crystal	space group	functional	mean atomic volume [A^3/atom]	expt.
Sb2Ga2O4SeS	I4mm	PBEsol+D3(BJ)	15.7	-
La4CuZn	P4/mmm	MACE-MPA-0 (machine-learned potential)	29.5	-
In3AlSb3As	Pm	PET-OMAD-S (machine-learned potential)	31.5	-
fluorite-type barium fluoride	-	HISS	19.8	volume 19.86 Å³/atom (diffraction)
Hf8NbC6	C2/m	PET-OMAD-S (machine-learned potential)	14.4	-
CoIrSb2P2	Pc	PET-OMat-S+D3(BJ) (machine-learned potential)	17.2	-
CaPdGa2Ge	I4mm	GGA-PBEsol	19.0	-
Au4AgSn	C2/m	PET-MAD-S 1.6 (machine-learned potential)	18.6	-
Ti3Cu3S8	R-3m	PET-MAD-S 1.6 (machine-learned potential)	17.7	-
ScTi3	Pmmn	PET-OMat-S (machine-learned potential)	18.9	-
SrAl2S4 (strontium thioaluminate)	I422	GGA-PBEsol	22.8	-
PtAgO2	C2/m	MACE-MPA-0 (machine-learned potential)	13.7	-
La2Rh2Ga	Cmce	GGA-PBEsol	21.2	-
alpha-BaCu2Se2	-	PET-OMat-S (machine-learned potential)	22.1	volume 21.75 Å³/atom (diffraction)
Al5InGa6O18	P1	GGA-PBEsol	13.3	-
YPd2Si	Pnma	r²SCAN	17.5	-
rock salt tin telluride	Fm-3m	BEEF-vdW	34.1	volume 31.45 Å³/atom (diffraction)
InAl3P2As2	Amm2	MS-PBEl	23.3	-
Ta5Fe	P4/mmm	GGA-PBEsol	16.4	-
LaScGa2	Fm-3m	PET-OMat-S (machine-learned potential)	23.1	-
SrPtPdO6	P312	r2SCAN+rVV10	13.8	-
NaAgInGaTe4	I-4	HSE06	34.2	-
Ba2Mg2AlGa	Imma	PET-OMAD-S (machine-learned potential)	30.4	-
CdInGaSiAs4	I-4	HSE06	24.7	-